Computed values

At the PBE level, Heusler Co2FeIn (Fm-3m) shows a maximum local spin moment of 2.830 μB, a νH of 0.323, a vL (polycrystal) of 5.227 km/s, a transverse sound velocity vt of the polycrystalline aggregate of 2.670 km/s and an elastic-constant Debye temperature TD of 375.6 K. At the PBE level, Mn2SnMoO7 (No. 8) (under biaxial strain of +2% in the (001) plane) shows a maximum local spin moment of 4.605 μB. According to LDA, cerium phosphide (CeP) (No. 225) has a maximum local spin moment of 1.024 μB. Measurements on CeP (Fm-3m) find an ordered moment of 0.8 μB (for Ce). At the WC level, ZrMn2 Laves phase (remark: doubtful) shows a maximum local spin moment of 0.795 μB. According to PBE+U, TlFeNbO4 (No. 95) has a maximum local spin moment of 3.760 μB. At the PBEsol level, a two-dimensional crystal of copper(II) fluoride (CuF2) (under an in-plane biaxial strain of -1.2%) shows a maximum local spin moment of 0.000 μB. According to PBE+U, Y2MoCrO7 (No. 74) has a maximum local spin moment of 2.980 μB. At the PBEsol level, K2MgFeF6 (No. 12) shows a maximum local spin moment of 3.547 μB. At the PBE level, Lu2Ni3B2C4 (No. 65) shows a maximum local spin moment of 0.000 μB. At the PBEsol level, a two-dimensional crystal of CoBrCl shows a maximum local spin moment of 2.427 μB. According to r2SCAN, NiZnSnO4 (No. 74) has a maximum local spin moment of 1.670 μB. At the PBEsol level, La2CoNbS6 (P4/mmm) (remark: doubtful) shows a maximum local spin moment of 0.253 μB. At the MS2 level, manganese bromide (MnBr2) (No. 12) (+1.6% biaxial strain parallel to (001), zero out-of-plane strain) shows a maximum local spin moment of 4.487 μB. When unstrained MnBr2 (CdI2 type, P-3m1) is measured, the ordered moment is 5 μB (for Mn). According to r2SCAN, KCr2O4 (Pnma) has a maximum local spin moment of 2.800 μB. At the PBE level, chromium(II,III) fluoride (Cr2F5) (No. 15) (-2.25% uniaxial deformation along [010], cell otherwise fixed) shows a maximum local spin moment of 3.609 μB, an energy relative to the unstrained structure of 3.598 meV per atom and an axial stress under uniaxial loading (tensile positive) of -3.044 GPa. In the lab, unstrained Cr2F5 (C2/c) shows an ordered moment of 3.59 μB (for Cr, 2 K, neutron powder diffraction). At the r2SCAN+D3(BJ) level, TaTiV2O8 (No. 8) shows a maximum local spin moment of 1.117 μB. According to PBEsol, CsCrP2Se7 (No. 5) (uniaxial [100] strain of +1%) has a maximum local spin moment of 2.873 μB. According to LDA, iron oxychloride (FeOCl) (No. 13) (uniaxial [100] strain of +0.5%) has a maximum local spin moment of 3.776 μB. According to PBE, Ti4IrCo6Ge6 (No. 229) has a maximum local spin moment of 0.000 μB. At the PBEsol level, HfTi2VO8 (No. 8) shows a maximum local spin moment of 0.901 μB. According to HSE06, TiNbO4 (I-4m2) has a maximum local spin moment of 0.502 μB. According to PBE+U, LiCrAs2O7 (No. 5) has a maximum local spin moment of 2.910 μB. According to PBE, HfFeSb3 (No. 57) has a maximum local spin moment of 1.270 μB. According to PBEsol, sarcopside-type Ni3P2O8 (uniaxial [010] strain of +3%) has a maximum local spin moment of 1.617 μB, an energy relative to the unstrained structure of 4.947 meV per atom and an axial stress under uniaxial loading (tensile positive) of 5.347 GPa.